According to HSE06@PBE, the (11-20) face of hexagonal GaP (5.8 Å film) has a theoretical smallest direct gap of 2.248 eV. In experiments on GaP (wurtzite, P63mc), the band gap is 2.13 eV (nanostructure, 4 K). According to PBEsol+D3(BJ), a neutral Se vacancy defect (VSe) in Zn3SeTe2 (space group I-4m2) (30-atom cell, from the pure elements) (remark: doubtful: it includes the strain energy of another functional's geometry) has a defect formation enthalpy ΔH_f of 3.75 eV. According to HSE06@PBE, a 2D slab of ordered MoS1.5Se0.5 (space group P2/m) (1 layer) (remark: doubtful) has an E_vac − E_CBM of 3.42 eV. According to PET-OMAD-S (machine-learned potential), Cu4Al3 intermetallic (space group C2/m) has a wavenumber of the lowest-lying optical phonon at the Brillouin zone centre (negative if imaginary) of 99.67 1/cm. According to SCAN, GeSb2Te4 (space group R-3m) has a DOS within ~0.4 eV of E_F of 0.462 states/eV per atom. According to LDA, a neutral S-on-Hf antisite (SHf) (next to 3 Se and 3 Te) in ordered HfS0.5SeTe0.5 (space group P3m1) (24-atom cell, from the pure elements) (remark: doubtful: it includes the strain energy of another functional's geometry) has a defect formation enthalpy ΔH_f of 3.88 eV. At the PBE level, the (11-20) face of scandium aluminum arsenide ScAlAs2 (space group R-3m) (3.8 Å film) shows a theoretical smallest direct gap of 1.065 eV. According to LDA, As substituting for S (site 3 of 3) in HfZrS3Te (space group P3m1) (16.7% As) has a DOS within ~0.4 eV of E_F of 0.327 states/eV per atom. At the optB88-vdW level, Sn on the Ga site (SnGa) in ordered In0.5Ga0.5Se0.5Te0.5 (space group P-6m2) (under -0.5% of biaxial strain in the (0001) plane (on the ordered crystal's own axes), 1 in 8) (remark: doubtful: the moment doesn't fit the electron count, so bands are partly filled on this k-mesh) shows a total spin moment m_s of the cell of 0.662 μB and a largest single-site spin moment (m_max) of 0.111 μB. According to PBEsol, the (100) face of tetragonal HfO2 (10.7 Å film) has an avg. NN distance r_NN of 2.016 angstrom, a slab thickness d between the centres of the outermost atoms of 9.328 angstrom and a min. internuclear distance of 1.986 angstrom. At the MACE-MPA-0 (machine-learned potential) level, the potassium copper manganese sulfide KCuMnS2 (space group I-4m2) (remark: without LO-TO splitting) shows a highest Γ-point phonon frequency of 253 1/cm. According to HSE06@PBE, the (001) face of α-cristobalite SiO2 (space group P41212) (8.8 Å film) has an IP of 9.48 eV. Experimentally, SiO2 (amorphous) has an ionisation energy of 9.4 eV.